Volume, by material and method

CUBICON-type Na3VP3O9N
- calculated, r2SCAN+U: 12.3 Å³/atom
- lab: 12.40 Å³/atom (298 K, diffraction)

V3O5 (P21/c)
- calculated, r2SCAN+U: 11.22 Å³/atom
- lab: 10.41 Å³/atom (diffraction)

C2H2N2S2 (Pbca)
- calculated, r2SCAN+D3(BJ)-ATM: 14.2 Å³/atom
- calculated, LDA: 12.8 Å³/atom
- calculated, HSE06+D3(BJ): 14.04 Å³/atom
- calculated, r2SCAN+D3(BJ): 14.05 Å³/atom
- calculated, rVV10: 13.99 Å³/atom
- lab: 14.53 Å³/atom (296 K, diffraction)

cubic BaZrO3 (Pm-3m)
- calculated, HSE06: 14.74 Å³/atom
- calculated, MACE-MPA-0 (machine-learned potential): 15.42 Å³/atom
- calculated, vdW-DF-cx: 14.7 Å³/atom
- calculated, PBE0: 14.74 Å³/atom
- calculated, GGA-PBEsol: 14.63 Å³/atom
- calculated, vdW-DF3-opt1: 14.75 Å³/atom
- calculated, BEEF-vdW: 15.23 Å³/atom
- calculated, LDA: 14.33 Å³/atom
- lab: 14.73 Å³/atom (diffraction)

ErNiSn (Pnma)
- calculated, GGA-PBE: 19.98 Å³/atom
- calculated, r²SCAN: 19.67 Å³/atom
- lab: 19.88 Å³/atom (diffraction)

LaInO3 (Pnma)
- calculated, r²SCAN: 15.71 Å³/atom
- lab: 13.97 Å³/atom (295 K, diffraction)

KSb(NO3)F3 (Pbca)
- calculated, r²SCAN: 15.49 Å³/atom
- lab: 15.63 Å³/atom (diffraction)

C20H14S2 (P21/c)
- calculated, rVV10: 9.795 Å³/atom
- calculated, HSE06+D3: 10.17 Å³/atom
- calculated, r2SCAN+rVV10: 9.71 Å³/atom
- calculated, r2SCAN+D3(BJ): 9.783 Å³/atom
- lab: 10.11 Å³/atom (93 K, diffraction)

defect chalcopyrite CdGa2S4
- calculated, HSE06: 23.11 Å³/atom
- calculated, LDA: 21.31 Å³/atom
- calculated, BLYP: 25.17 Å³/atom
- calculated, GGA-PBEsol: 22.14 Å³/atom
- calculated, GGA-PBE: 23.57 Å³/atom
- calculated, r²SCAN: 22.84 Å³/atom
- calculated, PBE0: 23.01 Å³/atom
- calculated, PBE+D3: 22.3 Å³/atom
- lab: 22.37 Å³/atom (diffraction)

C5H5BrNO4Re (P-1)
- calculated, rVV10: 12.26 Å³/atom
- lab: 12.58 Å³/atom (293 K, diffraction)

B1 CaO
- calculated, HSE06: 13.81 Å³/atom
- calculated, LDA: 13.1 Å³/atom
- calculated, r2SCAN+U+rVV10: 13.65 Å³/atom
- calculated, GGA-PBEsol: 13.55 Å³/atom
- calculated, SCAN+rVV10: 13.77 Å³/atom
- calculated, PBE0: 13.8 Å³/atom
- calculated, GGA-PBE: 14.1 Å³/atom
- calculated, rev-vdW-DF2: 13.83 Å³/atom
- lab: 13.91 Å³/atom (diffraction)

NbRhSi (Pnma)
- calculated, r²SCAN: 14.63 Å³/atom
- calculated, GGA-PBE: 14.84 Å³/atom
- calculated, revTPSS: 14.48 Å³/atom
- calculated, r2SCAN+rVV10: 14.54 Å³/atom
- calculated, GGA-PBEsol: 14.43 Å³/atom
- lab: 14.48 Å³/atom (diffraction)